{"formula": "tetragonal Ca2MgSn2", "sg": "P4/mbm", "xc": "r²SCAN", "average volume per atom [Å^3/atom]": 29}
{"formula": "SnB2O3F2", "sg": "P31m", "xc": "HSE", "theoretical band gap [eV]": 5.8, "experiment": "band gap = 5.1 eV (powder, UV-vis reflectance)"}